Calculated properties

Compound  Symmetry  Theory  Result  measured
yttrium orthoaluminate (YAlO3)  Imma  r2SCAN  electronic permittivity 3.93; ionic permittivity 18.4; refractive index 1.98; birefringence 0.064; reflectance below the gap 0.109; electronic polarisability 5.97 Å³ per formula unit  YAlO3 (Pnma): refractive index 1.95 (298 K, Ce-activated), size of the birefringence 0.017 (single crystal, at 589 nm); YAlO3 (orthorhombic distorted perovskite (Pbnm), Pnma): electronic permittivity 3.625 (single crystal, along b, 300 K, spectroscopic ellipsometry)
C4H6CuN8  P2_1/c  HSE06  electronic permittivity 2.77; refractive index 1.66; birefringence 0.386; reflectance below the gap 0.062; electronic polarisability 18.1 Å³ per formula unit  -
Ba2Co2ClF7  P2_1/m  HSE06  electronic permittivity 2.55; refractive index 1.60; birefringence 0.050; reflectance below the gap 0.053; electronic polarisability 15.5 Å³ per formula unit  -
CsAs4F13  I-4  r2SCAN  electronic permittivity 2.27; ionic permittivity 7.48; refractive index 1.51; birefringence 0.020; reflectance below the gap 0.041; electronic polarisability 21.7 Å³ per formula unit  -
Bi4Te3Se3  R3m  r2SCAN and r2SCAN+rVV10  electronic permittivity 19.5; ionic permittivity 43.1; refractive index 4.41; birefringence 0.951; reflectance below the gap 0.398; electronic polarisability 65.7 Å³ per formula unit  -
eitelite Na2Mg(CO3)2  -  r2SCAN  electronic permittivity 2.41; ionic permittivity 4.31; refractive index 1.55; birefringence 0.149; reflectance below the gap 0.047; electronic polarisability 8.71 Å³ per formula unit  refractive index 1.45 (at 589 nm, along c)
MgMn2S4  P2/m  r2SCAN and HSE06  electronic permittivity 9.48; ionic permittivity 23.8; refractive index 3.08; birefringence 0.841; reflectance below the gap 0.260; electronic polarisability 23.0 Å³ per formula unit  -
CaLa2RuO6  P2_1/c  HSE06  electronic permittivity 4.71; refractive index 2.17; birefringence 0.047; reflectance below the gap 0.136; electronic polarisability 18.1 Å³ per formula unit  -